Calculated properties

Crystal  Space group  expt.  Functional  Remark  Computed band gap [eV]
rock-salt PbTe  Fm-3m  band gap = 0.29 eV (powder, diffuse reflectance)  PBE0  -  1.60
Ga3P2Sb  P3m1  Ga3P2Sb (alloy, F-43m): band gap = 1.7 eV (film, spectroscopic ellipsometry)  DFT-HSE06  doubtful: the step to a band edge, which was taken from another method's bands, may not hold here  0.32